Simulation summary

Formula, Space group, Case, Theory, BSE refractive index at 589 nm, measured
GaBN2, P-4m2, -1% uniaxial strain along [110], HSE06+BSE, 2.389, -
As3 N5, #15, on the lattice of P3N5, HSE06+BSE, 2.233, -
Li2MgBr4, Cmmm, +0.8% uniaxial strain along [010], HSE06+BSE, 2.025, -
Br1 In1 O1, #59, -, G0W0+BSE, 2.127, -
Ga2AlN3, F222, -, HSE06+BSE, 2.325, -
Ga1 In1 O3, #36, -, HSE06+BSE, 2.016, -
B2 O7 Pb2 Si1, #113, on the lattice of Ca2B2SiO7, HSE06+BSE, 2.241, -
Bi1 H2 Lu1 O2 S2, #6, on the lattice of YLuH2O2S2, HSE06+BSE, 3.024, -
PbCdF4, P4/mmm, -, HSE06+BSE, 1.886, -
Na2 Se4 Sn1 Zn1, #121, at 2 GPa, G0W0+BSE, 2.844, -
Xe, #225, at 4 GPa, G0W0+BSE, 1.774, "Xe (solid, Fm-3m) at ambient pressure: refractive index 1.49 (at 488 nm, 60 K)"
LaLuAl2O6, P-3m1, -, HSE06+BSE, 2.006, -
Al1 La1 O3, #11, -, HSE06+BSE, 1.933, "Al1 La1 O3 (R-3c): refractive index 2 (single crystal, at 611 nm)"
Ga2 Hf1 Mg1 O6, #146, "+3% uniaxial strain along [0001], other dimensions held", HSE06+BSE, 2.081, -
tetragonal ZrO2, -, +1.5% shear strain between [001] and [110], HSE06+BSE, 2.352, "ZrO2 (tetragonal, P42/nmc): refractive index 2.05 (film, visible region, approximate)"
α-Ga2O3, -, -1.2% biaxial strain in the (10-10) plane, HSE06+BSE, 1.997, "Ga2O3 (R-3c): refractive index 2.01 (film, 269 nm, at 633 nm, spectroscopic ellipsometry)"
Ba1 Hf2 O6 Sn1, #225, -, HSE06+BSE, 2.639, -
β-NaFeO2-type MgSiN2, -, "+1.6% uniaxial strain along [001], other dimensions held", HSE06+BSE, 2.160, -
Ca1 O5 Sn2, #15, -, HSE06+BSE, 1.999, -
Bi1 Ca2 Nb1 O6, #12, -, HSE06+BSE, 2.627, -
Ge3 N4 O2 Si1, #1, +4.5% biaxial strain in the (001) plane, G0W0+BSE, 1.926, -
Y3GaO6, Cmc21, +2% biaxial strain in the (001) plane, HSE06+BSE, 2.048, -
HgB2GeO6, R-3, -0.75% biaxial strain in the (11-20) plane, HSE06+BSE, 1.992, -
Ge1 Hf1 O3, #221, at 9 GPa, HSE06+BSE, 2.969, -